Benchmark for tetragonal Mo5Si3 (I4/mcm)

Volume. Calculations give 14.15 Å³/atom with vdW-DF-cx, 14.41 Å³/atom with DFT (PBE), 14.11 Å³/atom with SCAN, 14.22 Å³/atom with DFT (r2SCAN), 14.55 Å³/atom with revPBE, 14.28 Å³/atom with optB86b-vdW, 13.81 Å³/atom with DFT (LDA), 14.02 Å³/atom with PBE0, 14.26 Å³/atom with vdW-DF3-opt2, 14.05 Å³/atom with DFT (PBEsol), 13.97 Å³/atom with AM05, 14.02 Å³/atom with hybrid DFT (HSE06), 14.02 Å³/atom with r2SCAN+D3 and 13.51 Å³/atom with HSE06+D3. In the lab it is 14.17 Å³/atom (diffraction).

Young's modulus. Calculations give 344 GPa with r2SCAN+rVV10, 334 GPa with DFT (PBEsol) and 337 GPa with DFT (r2SCAN). In the lab it is 323 GPa.

Thermal expansion at 300 K. Calculations give 6.6 10⁻⁶/K with DFT (r2SCAN) and 6.7 10⁻⁶/K with a learned potential, quasi-harmonic to first order, on a structure that the potential relaxed and DFT didn't. Experiment gives 6.7 10⁻⁶/K.

C44. Calculations give 114 GPa with DFT (r2SCAN). Measurements give 110 GPa (single crystal).

Lattice thermal conductivity at 300 K. Calculations give 15 W/(m K) with DFT (r2SCAN). Experiment gives 21.8 W/(m K) (thermal conductivity, 293 K, 14.2% bound Si) and 21.771 W/(m K) (thermal conductivity, 293 K).

Shear modulus. Calculations give 134 GPa with r2SCAN+rVV10, 130 GPa with DFT (PBEsol) and 131 GPa with DFT (r2SCAN). In the lab it is 126 GPa (single crystal, average of single-crystal elastic constants).